Simulation summary

| Formula | Symmetry | Case | Theory | Remark | Result | measured |
|---|---|---|---|---|---|---|
| SnSi3 | R-3m | neutral missing silicon atom (next to 1 Si and 3 Sn), supercell size: 32 atoms | LAK | - | density of states within about 0.4 eV of the Fermi level 0.155 states/eV per atom | - |
| HfTiMoN3 | Pm | - | r2SCAN | - | density of states within about 0.4 eV of the Fermi level 0.281 states/eV per atom | - |
| Ru2FeSn | Fm-3m | - | PBEsol | - | density of states within about 0.4 eV of the Fermi level 0.762 states/eV per atom; spin polarisation near the Fermi level 33.58 %; largest spin moment on one atom 3.032 μB | ordered moment = 3.16 μB (for Fe, at 15 K, by neutron diffraction, on a powder) |
| W2NbS4Se2 | Cm | chlorine atom occupying a sulfur lattice site (site 3 of 4), dopant: Cl, 25% | GFN1-xTB (tight binding) | doubtful: the average over energy may be far from the value at the Fermi level itself, and can even change the other way | density of states within about 0.4 eV of the Fermi level 0.032 states/eV per atom | - |
| Sc4Ir7Si6 | Im-3m | neutral scandium-on-silicon antisite defect, supercell size: 34 atoms | LAK | - | density of states within about 0.4 eV of the Fermi level 0.399 states/eV per atom | - |
| CdFeO2 | R-3m | N substituting for O, 12.5% N | PBE+U | - | density of states within about 0.4 eV of the Fermi level 0.230 states/eV per atom; spin polarisation near the Fermi level -91.90 %; net spin moment of the cell 17.08 μB; largest spin moment on one atom 3.838 μB | - |
| TiGeSi | C2/c | - | r2SCAN | - | density of states within about 0.4 eV of the Fermi level 0.338 states/eV per atom | - |
| KMnFeAs2 | Cmme | - | r2SCAN | - | density of states within about 0.4 eV of the Fermi level 0.554 states/eV per atom; spin polarisation near the Fermi level 3.03 %; largest spin moment on one atom 2.640 μB | - |
| NbMoSe4 | P-6m2 | neutral Mo-on-Nb antisite, 24-atom cell | GFN1-xTB (tight binding) | doubtful: it relaxed to a cell whose proportions differ from the given one's by over 8% | density of states within about 0.4 eV of the Fermi level 0.525 states/eV per atom | - |
| Pd8GeSi7 | Pm | - | PBEsol | - | density of states within about 0.4 eV of the Fermi level 0.295 states/eV per atom | - |
| HfZr2N3 | Cm | neutral missing nitrogen atom (site 6 of 6), supercell size: 36 atoms | r²SCAN+D3(BJ)-ATM | - | density of states within about 0.4 eV of the Fermi level 0.270 states/eV per atom | - |
| TaWS2Se2 | P3m1 | Cl substituting for S (next to 3 W), 1 in 8 | r²SCAN+rVV10 | - | density of states within about 0.4 eV of the Fermi level 0.367 states/eV per atom | - |